DFT results

calcite LuBO₃ was studied in r2SCAN, where its K_0 equals 160 GPa.

HgNi₆La₁₂ in Im3̄, #204 was studied in r²SCAN+rVV10, where its K_0 equals 43 GPa.

TaTiN in P4/nmm, #129 was studied in r2SCAN, where its K_0 equals 246 GPa.

Within r2SCAN, Ti₁₁Ba₂O₂₄ in P1, #1 is found to have a K_0 of 128 GPa.

Within r2SCAN, KLaO2 in R-3m is found to have a K_0 of 71 GPa.

CrLiSi₂O₆ pyroxene in C2/c, #15 was studied in r²SCAN+U, where its K_0 equals 136 GPa.

Within r2SCAN, Ca4AuCd3 in Pmm2 is found to have a K_0 of 36 GPa.

Mg5SeS4 in R-3m was studied in r²SCAN+rVV10, where its K_0 equals 79 GPa.

Ni₂ScLaSi₂ in P3̄m1, #164 was studied in r2SCAN, where its K_0 equals 115 GPa.

Within r2SCAN, zinc-blende CdSe in F-43m is found to have a K_0 of 52 GPa. Experimentally, CdSe (P63mc) has a bulk modulus of 53.2 GPa (ultrasonics).

ZnTi₂N MAX phase was studied in r2SCAN, where its K_0 equals 153 GPa.

Ga₅Ag₇ in C2/m, #12 was studied in PBEsol, where its K_0 equals 97 GPa.

Within r²SCAN+rVV10, cubic Na₃SbSe₄ is found to have a K_0 of 24 GPa.

matlockite-type BaIF was studied in r2SCAN, where its K_0 equals 29 GPa. When it is measured, the bulk modulus is 47 GPa.

IrRu₂ in Cmcm, #63 was studied in r²SCAN+rVV10, where its K_0 equals 366 GPa. When IrRu2 (alloy, P63/mmc) is measured, the bulk modulus is 316 GPa (X-ray diffraction in a diamond anvil cell).

W₂CuLi₂O₈ in P1̄, #2 was studied in r²SCAN+U, where its K_0 equals 92 GPa.

Within r²SCAN+rVV10, Mg₅O₉H₈ in P3̄m1, #164 is found to have a K_0 of 64 GPa.

Within r2SCAN, NdTe in Fm3̄m, #225 is found to have a K_0 of 63 GPa.

Within r²SCAN+rVV10, Nb5Se8 in C2/m is found to have a K_0 of 62 GPa.

Cu₂Co₁₃ in P1̄, #2 was studied in r2SCAN, where its K_0 equals 195 GPa.

Within r2SCAN, Heusler GaTiNi₂ in Fm3̄m, #225 is found to have a K_0 of 185 GPa.

Within r²SCAN+rVV10, Magnéli phase V₅O₉ in P1̄, #2 is found to have a K_0 of 219 GPa.

MoK₂F₅ in C2/c, #15 was studied in r²SCAN+rVV10, where its K_0 equals 38 GPa.

CuHgF5 in C2/m was studied in r2SCAN, where its K_0 equals 42 GPa.